Calculated properties

formula & symmetry & case & method & remark & calculated band gap [eV] & measured \\
\hline
In3GaSe3S & - & sheet, -1.5% biaxial strain in its plane & DFT-LDA & - & 1.8 & - \\
Cd2SeTe & P3m1 & - & GLLB-SC & - & 0.7 & - \\
GeBiSbTe4 & - & freestanding sheet, biaxially strained in plane by +0.5% & HSE06@PBE & - & 0.7 & - \\
HfSnO4 & P-3m1 & - & HSE06@PBE & - & 3.7 & - \\
MoCrSe6 & Pm & at 3 GPa & rVV10 & - & 0.0 & - \\
hexagonal LiIO3 & - & - & DFT (PBE) & - & 3.6 & band gap 4.37 eV (room-temperature experimental gap) \\
orthorhombic ZnGeN2 & - & +1.5% biaxial strain parallel to (001) & DFT (PBE) & - & 1.7 & unstrained ZnGeN2 (Pna21): band gap 3.2 eV (powder, diffuse reflectance at room temperature) \\
GeBi3SbTe7 & P3m1 & - & HSE06@PBE & doubtful: the step to a band edge, which was taken from another method's bands, may not hold here & 0.6 & - \\